CaSnSeO6 in P312; HISS+SOC; calculated smallest direct gap: 5.826 eV; hole mass (harmonic mean over directions): 4.562 m_e; shear modulus (Hill average): 62.31 GPa; Young's modulus (Hill average): 159.6 GPa; elastic constant C11: 296.3 GPa; elastic constant C12: 137.3 GPa
BaSiN2 in I-42d, (110) biaxial strain, ε = +1.6%; HSE06; calculated smallest direct gap: 3.701 eV; energy relative to the unstrained cell: 3.495 meV/atom; mean in-plane stress, positive in tension: 2.409 GPa; vs experimental value: unstrained BaSiN2 (Cmce): band gap = 4.1 eV (powder, diffuse reflectance)
SiC in Imm2, (010) biaxial strain, ε = +1.5%; PBE0; calculated smallest direct gap: 3.299 eV; vs experimental value: unstrained SiC (3C, F-43m): smallest direct gap = 6.0 eV (298 K)
LiCd2AlSe4 in I-4, at p = 2 GPa; HLE16; calculated smallest direct gap: 2.903 eV
Sn4GeTe5 in I4, sheared by +1.12% between the [100] and [001] axes; HISS; calculated smallest direct gap: 0.528 eV; energy relative to the unstrained cell: -3.545 meV/atom; shear stress: -0.425 GPa
Zn4Sb2IBr in I-4, with the lattice vectors of Zn4As2IBr; HSE06; calculated smallest direct gap: 2.102 eV
RbYS2 in R-3m, at 0.5 GPa; HSE06@PBE; calculated smallest direct gap: 4.031 eV
InGaP2 in Cmmm; HSE06; calculated smallest direct gap: 1.821 eV; vs experimental value: InGaP2 (alloy, F-43m): band gap = 1.9 eV (295 K)
K2Mg2SbBi in P4mm; HSE06; calculated smallest direct gap: 1.442 eV
Cs3Ag3Sb2 in R-3m; WC; calculated smallest direct gap: 1.393 eV
SrZnO2 in R-3m, (0001) biaxial strain, ε = -2.4%; HSE06; calculated smallest direct gap: 4.444 eV; energy relative to the unstrained cell: 7.181 meV/atom; mean in-plane stress, positive in tension: -2.445 GPa; vs experimental value: SrZnO2 (Pnma): band gap = 3.95 eV (nanostructure, optical absorption edge)
Cd3Zn2Te5 in R3m, -1.5% axial strain in the [11-20] direction; HSEsol; calculated smallest direct gap: 1.549 eV; energy relative to the unstrained cell: 1.146 meV/atom; uniaxial stress, positive in tension: -0.778 GPa; vs experimental value: Zn0.40Cd0.60Te (alloy, F-43m): band gap = 1.84 eV (film, 4.5 K, exciton photoluminescence plus binding energy)